When Co6FeNiPd (Cm, monoclinic) is calculated with DFT-PBEsol, the magnetic moment per atom is 1.49 Bohr magnetons per atom. We ran DFT-HSE06 on a 2D sheet of molybdenum(IV) telluride (P6_3mc, hexagonal) (3L) and found that its CBM depth below vacuum is 3.72 eV. Measurements on MoTe2 (P63/mmc) find an electron affinity of 4.14 eV (film, 5.6 nm, UPS valence edge combined with the Tauc gap). We ran DFT-PBEsol on In2N4SiZn (Fmm2, orthorhombic) and found that its conduction-band effective mass is 0.15 m_0. When a (110)-oriented surface of CaPd5Sc4 (P4/mmm, tetragonal) (film 4.7 angstroms in thickness) is calculated with DFT-r2SCAN, the workfunction is 3.23 eV. When a neutral Ba vacancy (V_Ba) in BaLaNO (Pmc2_1, orthorhombic) (32-atom supercell) is calculated with r²SCAN0, the theoretical widest gap in the density of states around E_F is 2.179 eV, the theoretical occupied-unoccupied gap is 2.179 eV, the total spin moment per cell is 2 μ_B and the maximum local spin moment is 0.787 μ_B. We ran vdW-DF2 on zirconium disilicide (P2_1/m, monoclinic) and found that its V/N is 18.1 Å3/atom. Experimentally, ZrSi2 (Cmcm) has a volume of 16.71 Å³/atom (diffraction). When Au substituting for Ir in CoIrSi4 (P4/mmm) (1 in 4) is calculated with DFT-r2SCAN, the a-axis lattice constant is 3.824 Å, the c lattice constant is 5.757 Å, the doped-site bond distance d_avg, averaged over the 8 nearest neighbours is 2.544 Å and the volume change per atom is 1.740 %. We ran DFT-r2SCAN on a (10-10)-oriented surface of AgAl3Ge2Sc3 (P-62m, hexagonal) (film 11.7 angstroms in thickness) and found that its avg. NN distance r_NN is 2.667 Å, its film thickness (nucleus to nucleus) is 10.43 Å and its smallest interatomic separation is 2.582 Å. We ran DFT-PBEsol on CrLi2NaO4 (I-42m, tetragonal) and found that its V/N is 11.1 Å3/atom. When Se10Sn2Ti2Zr (C2/m, monoclinic) is calculated with r²SCAN+D3(BJ), the average interlayer spacing is 6.151 Å. We ran r²SCAN+rVV10 on a Co atom occupying a Nb lattice site (Co_Nb) (4-fold site) in tetragonal N3Nb4 (Co doping level: 12.5%) and found that its density of states within about 0.4 eV of the Fermi energy is 0.423 states/eV per atom, its spin polarisation near the Fermi level is -3.56 %, its total spin moment per cell is 1.743 μ_B and its maximum local spin moment is 1.706 μ_B. We ran DFT-PBEsol on Cd3S3TeZn (Pm, monoclinic) and found that its a-axis lattice constant is 6.767 Å, its unit-cell edge length b is 4.170 Å, its c lattice constant is 7.170 Å, its crystal density is 5.141 g cm⁻³, its avg. NN distance r_NN is 2.457 Å and its ∠(a, c) of the conventional cell is 90.52 deg.